Calculated properties

We ran PBEsol on Cr2Te3 [R-3] (on the lattice of Ti2Te3) and found that its density of states within about 0.2 eV of the Fermi level is 0.311 states/eV per atom, its spin polarisation near the Fermi level is 72.03 % and its largest spin moment on one atom is 3.197 μB. In experiments on unstrained Cr2Te3 (trigonal, Cr-deficient NiAs-type, P-31c), the ordered moment is 2.6 μB (for Cr, neutron diffraction).
We ran r2SCAN on tetragonal NiCo$_3$Zr$_4$Si$_4$ [I-42m, #121] and found that its theoretical band gap is 0.00 eV.
We ran r2SCAN on rhombohedral MnLa$_2$NiO$_6$ and found that its theoretical band gap is 1.66 eV. Measurements on MnLa2NiO6 (P21/c) find a band gap of 1.4 eV.
When tetragonal CrW$_3$O$_{12}$ [I4mm, #107] is calculated with SevenNet-l3i5 (machine-learned potential), the lowest optical phonon at the zone centre (negative if imaginary) is -349.1 cm⁻¹.
When Na2CdBr4 [Cmmm] is calculated with HSE06, the onset of strong absorption (10 per μm) is 5.298 eV, the reflectance at 589 nm is 7.709 %, the refractive index at 589 nm is 1.769, the extinction coefficient at 589 nm is 0.000, the refractive index at 193 nm is 2.112 and the extinction coefficient at 193 nm is 0.511.
We ran r2SCAN on alpha-Cu$_4$Ti ((001)-plane biaxial strain: +1.5%) and found that its strain normal to the (001) plane is -2.397 %.
We ran HISS+SOC on tetragonal Al$_5$PdY [P4/mmm, #123] (uniaxial [100] strain of -1%) and found that its theoretical band gap is 0.00 eV.
We ran DSH on tetragonal SnMg$_2$SiN$_4$ [I-4, #82] ((001)-plane biaxial strain: -1.5%) and found that its theoretical smallest direct gap is 4.407 eV.
We ran PBEsol+SOC on NpCuPO [P4/nmm] (+1.6% uniaxial strain along [001]) and found that its net magnetic moment is 0.67 μB/atom.
We ran r2SCAN+D3(BJ) on rhombohedral La$_2$S$_2$Se [R-3m, #166] and found that its theoretical smallest direct gap is 3.100 eV.
We ran SevenNet-l3i5 (machine-learned potential) on Nb5V2 [I4/mmm] and found that its volume is 16.9 Å³/atom.
When antipolar orthorhombic zirconium dioxide ((001)-plane biaxial strain: +1.6%) is calculated with vdW-DF2, the theoretical smallest direct gap is 3.744 eV. Measurements on unstrained ZrO2 (monoclinic, P21/c) find a smallest direct gap of 5.3 eV (electron energy loss spectroscopy).
We ran r2SCAN+rVV10 on trigonal Zn$_2$PbSrO$_2$S$_2$ [P3m1, #156] (uniaxial [11-20] strain of -1.2%) and found that its onset of strong absorption (10 per μm) is 3.379 eV, its reflectance at 589 nm is 19.42 %, its refractive index at 589 nm is 2.576, its extinction coefficient at 589 nm is 0.000, its refractive index at 193 nm is 2.278 and its extinction coefficient at 193 nm is 1.363.
When triclinic C$_4$H$_4$GaI$_3$N$_2$ [P-1, #2] ((010)-plane biaxial strain: -3.6%) is calculated with HSE06+D3(BJ), the theoretical smallest direct gap is 3.227 eV.
We ran LDA on fcc Ar [Fm-3m] (at 6 GPa) and found that its mean electron effective mass is 0.43 m_e. Experimentally, Ar (solid, Fm-3m) at ambient pressure has an electron mass of 0.5 m_e (from Wannier series of Xe impurity, impurity exciton spectra).
When rhombohedral FeCuAs2O6 [R3] is calculated with PET-OMat-S (machine-learned potential) (remark: without LO-TO splitting), the highest zone-center phonon frequency is 686 cm-1.
We ran r2SCAN on Pd8CuAuIn6 [I4/mmm] (-1% uniaxial strain along [100]) and found that its density of states within about 0.4 eV of the Fermi level is 0.324 states/eV per atom, its energy relative to the unstrained cell is 0.312 meV/atom and its uniaxial stress, positive in tension is -0.754 GPa.
We ran PBEsol on Li3NbS2Se2 [Cmm2] (remark: doubtful) and found that its hole mass (harmonic mean over directions) is 1.768 m_e.
We ran PBEsol on hexagonal calcium iridate (CaIrO$_3$) [P6$_3$22, #182] and found that its volume is 13.3 Å³/atom. Measurements on CaIrO3 (Cmcm) find a volume of 11.31 Å³/atom (293 K, diffraction).
We ran vdW-DF-cx on rhombohedral Cu$_3$Ru$_2$Mo$_3$ [R32, #155] and found that its density of states within about 0.2 eV of the Fermi level is 0.666 states/eV per atom.
We ran BLYP on trigonal Co$_4$SrBaO$_8$ [P-3, #147] (uniaxial [0001] strain of -1.5%) and found that its net magnetic moment is 0.00 μB/atom.
We ran mBEEF on cubic AgPt [Pm-3m, #221] and found that its volume is 15.9 Å³/atom.
When NpAsS [P4/nmm] (+0.5% biaxial strain in the (001) plane) is calculated with PBEsol, the volume is 19.2 Å³/atom.
When hexagonal Zn$_3$Pd$_2$Y [P6/mmm, #191] is calculated with WC, the density of states within about 0.2 eV of the Fermi level is 0.555 states/eV per atom.